DFT results

B1 tantalum carbide, biaxially strained by -0.8% in the (001) plane / DFT (r2SCAN) / average volume per atom: 11.0 Å³ per atom; vs observed: unstrained TaC (Fm-3m): volume 11.04 Å³/atom (diffraction)
D022 titanium trialuminide, at a pressure of 3 GPa / DFT (PBEsol) / average volume per atom: 15.2 Å³ per atom